First-principles data

Formula; Symmetry; System; experimental value; Method; Remark; Result
intermetallic ScPd2Ga; Cmcm, no. 63; -; -; HSE06 hybrid DFT; doubtful: it includes the strain energy of another functional's geometry; formation energy -1.01 eV per atom
intermetallic NbWCr4; Pmma, no. 51; -; -; PET-OMat-S (machine-learned potential); -; bulk modulus 228 GPa
As3AuO6; P2/m, no. 10; -; -; r2SCAN meta-GGA; doubtful: the gap is so narrow that the bands may be inverted; hole mass (harmonic mean over directions) 1.482 m_e
CrIrCoSn; F-43m; -; -; r2SCAN meta-GGA; -; magnetic moment 1.01 μB per atom
HfZrTaNbSn2; C2; -; -; HSE06 hybrid DFT; -; density of states within about 0.4 eV of the Fermi level 0.412 states/eV per atom
intermetallic Ni5Al; P4/mmm, no. 123; -; -; PBEsol+SOC; -; magnetic moment 0.25 μB per atom
C3H5N9; P-1, no. 2; -; volume 9.92 Å³/atom (150 K, diffraction); rVV10; -; volume 9.7 Å³ per atom
B5Bi2PSb2; I-4m2, no. 119; -; -; HSE06 hybrid DFT; doubtful; computed band gap 0.29 eV
Co3PdGe4; C2/m; -; -; SevenNet-0 (machine-learned potential); -; "shear modulus (Hill average) 35.12 GPa; Young's modulus (Hill average) 97.57 GPa; Poisson's ratio (Hill average) 0.389; longitudinal speed of sound in a polycrystal 4.764 km/s; transverse speed of sound in a polycrystal 2.030 km/s; elastic Debye temperature 283.6 K"
Ge2LuO7Y; C2, no. 5; -; -; MACE-MPA-0 (machine-learned potential); -; formation energy -2.80 eV per atom
intermetallic Mg3La3Pt2Zn; P-62m, no. 189; -; -; r2SCAN meta-GGA; -; density of states within about 0.2 eV of the Fermi level 0.627 states/eV per atom
Ru7Ir; I4/mmm; -; -; GGA-PBEsol; -; density of states within about 0.2 eV of the Fermi level 0.981 states/eV per atom
intermetallic TiWCo9Cu; R3m, no. 160; +1.5% uniaxial strain along [1-100]; -; EAM (force field); -; "energy relative to the unstrained cell 0.435 meV/atom; uniaxial stress, positive in tension 0.996 GPa"
Ca2CoPO6; Fm-3m; -; -; GGA-PBEsol; -; bulk modulus 190 GPa
HfSn3O8 (hafnium tin oxide); Cmmm, no. 65; -1.5% biaxial strain in the (100) plane; -; GGA-PBEsol; -; "energy relative to the unstrained cell 9.598 meV/atom; mean in-plane stress, positive in tension -8.223 GPa"
Cl; Cmce, no. 64; at 1.5 GPa; -; G0W0+BSE; -; "binding energy of the lowest direct exciton 2.522 eV; energy of the lowest bright exciton 5.592 eV; refractive index at 589 nm with excitons 1.793"
Ac2SeH4; R-3m; -; -; SevenNet-0 (machine-learned potential); -; volume 17.8 Å³ per atom
MgLaLuO4; Aem2; at 4 GPa; -; AM05; -; computed band gap 3.89 eV
FeSi-type CrSi; -; -3% uniaxial strain along [110]; unstrained CrSi (P213): volume 12.33 Å³/atom (diffraction); BEEF-vdW; -; volume 11.9 Å³ per atom
La2Pd2Cu; C2/m; -; -; PET-MAD-S 1.6 (machine-learned potential); -; volume 22.9 Å³ per atom
intermetallic SrPtSn2; Cmcm, no. 63; -; -; r2SCAN meta-GGA; -; volume 26.3 Å³ per atom
MoSSe3W; Pm, no. 6; -1.6% uniaxial strain along [010]; -; r2SCAN+D3(BJ); doubtful; electron effective mass 0.61 electron masses
S2Se4TiW2; P3m1, no. 156; -3.6% uniaxial strain along [11-20], other dimensions held; -; GFN1-xTB (tight binding); doubtful: it relaxed to a cell whose proportions differ from the given one's by over 8%; computed band gap 0.00 eV
Au2Cu; Cmmm; -; -; GGA-PBEsol; -; volume 15.2 Å³ per atom
intermetallic MnFe3PdPt5; Pmm2, no. 25; -; -; r2SCAN meta-GGA; not the ground state; "density of states within about 0.2 eV of the Fermi level 0.575 states/eV per atom; spin polarisation near the Fermi level -47.52 %; shear modulus (Hill average) 75.20 GPa; Young's modulus (Hill average) 201.1 GPa; largest spin moment on one atom 4.103 μB; Poisson's ratio (Hill average) 0.337"
Pb2Sn2MgSe5 (lead tin magnesium selenide); R3m, no. 160; on the lattice of Pb2Sn2MgS5; -; r2SCAN-L; -; density of states within about 0.2 eV of the Fermi level 0.029 states/eV per atom
ZrPtSnSe6 (zirconium platinum tin selenide); P3m1, no. 156; -; -; HSE06 hybrid DFT; -; computed smallest direct gap 1.243 eV
SrPtZnAs2; I-4m2; -; -; PET-MAD-S 1.6 (machine-learned potential); -; "elastic constant C44 7.14 GPa; Poisson's ratio (Hill average) 0.401; longitudinal speed of sound in a polycrystal 3.067 km/s; transverse speed of sound in a polycrystal 1.249 km/s; elastic Debye temperature 153.1 K"
AgZnGaS3 (silver zinc gallium sulfide); Cm, no. 8; -2% biaxial strain in the (001) plane; -; r2SCAN meta-GGA; -; computed band gap 1.31 eV
TaMoTe4; Amm2; -; -; HSE06 hybrid DFT; -; computed band gap 0.00 eV
intermetallic LuMn2Sn2; I4/mmm, no. 139; -; -; vdW-DF2; not the ground state; magnetic moment 1.35 μB per atom
As2B2In5P5; Imm2, no. 44; -; -; r2SCAN meta-GGA; -; volume 21.9 Å³ per atom